cubic ZrO2 [Fm-3m] by HSE06 hybrid DFT -> calculated lowest direct bandgap 5.40 eV; vs observed: ZrO2 (monoclinic, P21/c): smallest direct gap = 5.3 eV (electron energy loss spectroscopy)
Ba2ZrO4 [P4/mmm] by r2SCAN+rVV10 -> calculated lowest direct bandgap 3.20 eV
Ca2AuSb [Fm-3m] by DFT (PBE) -> calculated lowest direct bandgap 0.20 eV
tetragonal SrPdO2 (strontium palladium oxide) [#123] by HSE06 hybrid DFT -> calculated lowest direct bandgap 1.86 eV, mass density 6.68 g/cm³, E_hull (compound itself excluded from the hull) 65 meV per atom